SevenNet-l3i5 (machine-learned potential) run on ScPd6Sb (P4/mmm, No. 123), (100) biaxial strain, ε = -1.2% finished: average volume per atom = 16 A^3/atom
DFT-LDA run on body-centered cubic lead finished: average volume per atom = 30 A^3/atom [lab value: Pb (Fm-3m): volume = 30.33 Å³/atom (diffraction)]
r2SCAN meta-GGA run on Hf2Si3N5 (I4/mmm, No. 139) finished: average volume per atom = 10 A^3/atom
HSE06 hybrid DFT run on chalcopyrite MgSiAs2 (I-42d) finished: average volume per atom = 23 A^3/atom
GGA-PBEsol run on CaMg5ZnCu (C2/m, No. 12) finished: average volume per atom = 22 A^3/atom
PET-OMat-S (machine-learned potential) run on WPt2S4Te2 (C2/m) finished: average volume per atom = 24 A^3/atom
rVV10 run on C6H2F4O2 (P21/c, No. 14), at a pressure of 0.5 GPa finished: average volume per atom = 10 A^3/atom
GGA-PBEsol run on Mo2CuCo5 (Amm2, No. 38) finished: average volume per atom = 11 A^3/atom
MACE-MPA-0 (machine-learned potential) run on WO3 (tungsten trioxide) (R-3c, No. 167) finished: average volume per atom = 14 A^3/atom [lab value: WO3 (P21/c): volume = 13.24 Å³/atom (diffraction)]
r2SCAN meta-GGA run on Co7AgNi2 (P3m1, No. 156) finished: average volume per atom = 11 A^3/atom
PET-OMat-S (machine-learned potential) run on In8P3Sb5 (Cm), Cm order with 46% unlike pairs finished: average volume per atom = 33 A^3/atom
HSE06 hybrid DFT run on Ag4ScGaB2S8 (C2, No. 5) finished: average volume per atom = 19 A^3/atom
r2SCAN meta-GGA run on Lu4AlSiNO8 (P21/c) finished: average volume per atom = 13 A^3/atom
rev-vdW-DF2 run on Sb4S3 (R-3m, No. 166), (0001) biaxial strain, ε = -1.5% finished: average volume per atom = 26 A^3/atom
MACE-MPA-0 (machine-learned potential) run on Cu6S3Se2Te (R3m, No. 160) finished: average volume per atom = 20 A^3/atom
r2SCAN meta-GGA run on Au2Cu2SnBi (Cmmm) finished: average volume per atom = 19 A^3/atom
SevenNet-0 (machine-learned potential) run on Fe3Pt12Cu (P4/mmm, No. 123) (remark: not the ground state) finished: average volume per atom = 15 A^3/atom
GGA-PBEsol run on Cu2FeAlO4 (P-31m, No. 162) (remark: doubtful) finished: average volume per atom = 10 A^3/atom
GGA-PBEsol run on NbMoCo10 (R-3, No. 148) finished: average volume per atom = 11 A^3/atom
r2SCAN meta-GGA run on TiFe2Al (P4/mmm, No. 123) finished: average volume per atom = 12 A^3/atom
GGA-PBEsol run on WN (tungsten mononitride) (P63mc, No. 186), initially wurtzite finished: average volume per atom = 12 A^3/atom [lab value: WN (P-6m2): volume = 10.23 Å³/atom (diffraction)]
HSE06 hybrid DFT run on Ag3TeO3F3 (R3) (remark: doubtful: it relaxed to a cell whose proportions differ from the given one's by over 8%) finished: average volume per atom = 15 A^3/atom
rev-vdW-DF2 run on WNb3S7Te (Pm), +1.2% biaxial strain in the (001) plane finished: average volume per atom = 20 A^3/atom
PET-OMat-S (machine-learned potential) run on Nb3Pb2 (P4/mbm, No. 127) finished: average volume per atom = 21 A^3/atom
AM05 run on Rb2NbBr6 (Fm-3m, No. 225) finished: average volume per atom = 34 A^3/atom
PET-MAD-S 1.6+D3(BJ) (machine-learned potential) run on ordered InTe0.5Se0.5 (P-6m2, No. 187), P-6m2 site ordering, fraction of unlike pairs = 33% finished: average volume per atom = 32 A^3/atom
BEEF-vdW run on Ti2Se3 (R-3m, No. 166), uniaxial strain ε = +1% along [11-20] finished: average volume per atom = 22 A^3/atom
PET-OMat-S (machine-learned potential) run on Ta4OsFe3 (P4/mmm, No. 123) finished: average volume per atom = 15 A^3/atom
rev-vdW-DF2 run on TaW2S4Se2 (P3m1, No. 156), (0001) biaxial strain, ε = +1.5% finished: average volume per atom = 20 A^3/atom
GGA-PBEsol run on CuAl (Cmcm) finished: average volume per atom = 13 A^3/atom [lab value: CuAl (C2/m): volume = 14.03 Å³/atom (diffraction)]
MACE-MPA-0+D3(BJ) (machine-learned potential) run on SnW2O8 (P-3m1) finished: average volume per atom = 17 A^3/atom
HSE06 hybrid DFT run on Hg2Cd4S3Se3 (P3m1, No. 156), (0001) biaxial strain, ε = +1.6% finished: average volume per atom = 28 A^3/atom